According to DFT (r2SCAN), tetragonal AlLaCaO4 (space group I4mm, no. 107) has a volume of 12.1 Å³/atom.

According to Boltzmann equation in PET-MAD, on a structure that the potential relaxed and DFT didn't, trigonal CuYTe2 (space group P3m1, no. 156) (temperature: 300) has an off-diagonal share of the lattice thermal conductivity at room temperature in an MLIP-based BTE calculation of 2 %, a four-phonon scattering fraction for heat-carrying phonons at room temperature (BTE, MLIP) of 11 % and a cutoff MFP giving half of the total lattice thermal conductivity at room temperature by the BTE with a machine-learned force field of 48.4 nm.

According to DFT (r2SCAN), triclinic Al3BS6 (space group P1, no. 1) has a crystal density of 2.44 g/cm³ and an E_coh per atom of 4.48 eV/atom.

According to DFT (r2SCAN), monoclinic Al3PS3 (space group Cm, no. 8) has a minimum vertical gap Eg,dir of the model's initial r²SCAN bands of 2.25 eV.

According to hybrid DFT (HSE06), tetragonal NbLiO2F2 (space group I-4m2, no. 119) has a computed smallest direct gap of 4.32 eV.

According to a learned potential, which relaxed it where DFT didn't, tetragonal RhTi4C2 (space group I4/mmm, no. 139) has a MLIP equilibrium volume V0 of 12.57 Å³/atom, a MLIP formation energy of the MLIP-relaxed structure of -0.763 eV/atom and an energy above hull (E_hull) from relaxation with only a machine learning interatomic potential of 49 meV/atom.

At the r2SCAN+rVV10 level, tetragonal Hg5SbTe4 (space group I-4m2, no. 119) shows a crystal density of 7.90 g/cm³, a ΔE vs. competing phases of 57 meV/atom, an E_coh per atom of 1.70 eV/atom and a density of states at the Fermi energy of 0.22 per eV per atom.

At the DFT (r2SCAN) level, ilmenite-type CuVO3 (space group R-3) shows a magnetic moment per atom of 0.00 μB/atom.

At the r2SCAN+rVV10 level, tetragonal Zn2Si2O9B2 (space group P-4, no. 81) shows an E_form of -2.46 eV/atom.

According to r2SCAN+rVV10, tetragonal RbC2H (space group P4/nmm, no. 129) has a volume of 21.1 Å³/atom.

At the rev-vdW-DF2 level, TaO2(OCN) (space group Pc) shows a crystal density of 4.71 g/cm³ and a ΔE vs. competing phases of 211 meV/atom.

At the phonons alone in PBEsol, at 300 K level, orthorhombic Ni4CeSi (space group Cmmm, no. 65) shows an electron mean free path at room temperature of 6.1 nm.

According to DFT (r2SCAN), hexagonal Tl7Li3 (space group P6_3mc, no. 186) has a crystal density of 9.62 g/cm³, a ΔE vs. competing phases of 44 meV/atom, an E_coh per atom of 2.04 eV/atom and a density of states at the Fermi energy of 0.37 per eV per atom.

At the DFT (r2SCAN) level, LiScIrGa (space group F-43m) shows an E_form of -0.71 eV/atom.

According to DFT (r2SCAN), LiRu3Al4 (space group P4/mmm) has a crystal density of 6.33 g/cm³, a ΔE vs. competing phases of 55 meV/atom, an E_coh per atom of 4.96 eV/atom and a density of states at the Fermi energy of 0.52 per eV per atom.

At the r2SCAN+rVV10 level, ThZrSb (space group I4/mmm) shows a crystal density of 9.18 g/cm³, a ΔE vs. competing phases of -47 meV/atom, an E_coh per atom of 5.84 eV/atom and a density of states at the Fermi energy of 0.72 per eV per atom.

At the DFT (PBEsol) level, anatase (TiO2) shows a PBEsol orientation-averaged coefficient of linear thermal expansion α at room temperature in the full quasiharmonic approximation of 6.1 ppm/°C, a PBEsol thermal expansion mode cancellation ratio −α_neg/α_pos at room temperature of 12 % and a PBEsol spread in the coefficients of thermal expansion along the three axes at room temperature of 3.0 ppm/°C. As measured, it has a linear thermal expansion coefficient of 5.78 10⁻⁶/K (298.15 K, synchrotron powder X-ray diffraction).

At the RPBE level, rhombohedral Ti3B2C2 (space group R-3m, no. 166) (compare: mixture) shows a volume calculated with the RPBE functional of 9.68 Å³/atom and an E_form (GGA-RPBE) of -0.883 eV/atom.

According to DFT (r2SCAN), K4HfTiO6 (space group Cm) has a high-frequency dielectric constant ε∞ (r2SCAN) of 2.99.

At the DFT (PBEsol) level, orthorhombic HfSc2Se4 (space group Cmmm, no. 65) (wavelength: 633, thickness: 200) shows a smallest eigenvalue of the plasma frequency tensor of 3.76 eV, a principal plasma energy ratio ħω_p,mid/ħω_p,max of 0.84, a R at 633 nm of 26 %, a plasmonic FOM (−Re ε/Im ε) at 633 nm of 0.00, a L* of 62 and an a* of -4.

At the r2SCAN+rVV10 level, CsSnBiAs2 (space group P3m1) shows a volume of 32.4 Å³/atom.

At the r2SCAN+rVV10 level, tetragonal SnNa2As2 (space group P-4m2, no. 115) shows a volume of 24.6 Å³/atom.

According to r2SCAN+rVV10, hexagonal Au3AcBa2Si3 (space group P-6m2, no. 187) has a current spin polarization (I_maj − I_min)/(I_maj + I_min) of 0.0 %, a root mean square Fermi velocity of 5.18 10⁵ m/s, a lowest Drude plasma frequency in any crystal direction of 0.63 eV, a ρλ figure of merit of 21.8 10⁻¹⁶ Ω m², a resistivity–mean free path product along the most favorable axis of 14.9 10⁻¹⁶ Ω m² and a ρ × λ (worst-case axis) of 310.5 10⁻¹⁶ Ω m².

According to DFT (r2SCAN), hexagonal BaSmO4B (space group P-6m2, no. 187) has an ε(0) of 21.8.

According to a calculation of effective masses (r2SCAN on HSE06's structure, without spin-orbit coupling), orthorhombic SnO (space group Pbca, no. 61) has an energy separation between the VBM and the opposite-spin valence band edge of 0.00 eV and a direction-averaged effective mass of electrons or holes, whichever is heavier (r2SCAN) of 0.79 m0.

According to DFT (r2SCAN), tetragonal WBi2SiO8 (space group I-4, no. 82) has a maximum phonon frequency ω_max at the Gamma point (no NAC) of 914 cm-1.

According to r2SCAN+rVV10, hexagonal Pt2LaB (space group P6_222, no. 180) has a volume of 17.5 Å³/atom. As measured, it has a volume of 17.38 Å³/atom (diffraction).

At the hybrid DFT (HSE06) level, orthorhombic ThZnTeO6 (space group Pna2_1, no. 33) shows an E_form of -2.10 eV/atom.

According to r2SCAN+rVV10, cubic InPd2Te (space group Fm-3m, no. 225) has a hyperbolic window width ΔE of 0.00 eV, a CIELAB chroma C*ab of 10, a L* of 73, an a* of -5, a b* color value (+ yellow, − blue) of -8 and a smallest eigenvalue of the plasma frequency tensor of 4.69 eV.

According to r2SCAN+D4, monoclinic AuSbTe (space group Pc, no. 7) has a magnetic moment per atom of 0.00 μB/atom.

At the DFT (r2SCAN) level, Ir2FeAl (space group P4/mmm) shows an E_form of -0.63 eV/atom.

At the DFT (r2SCAN) level, Li2Mg4O5 (space group R-3m) shows an effective mass of electrons of 0.43 m0.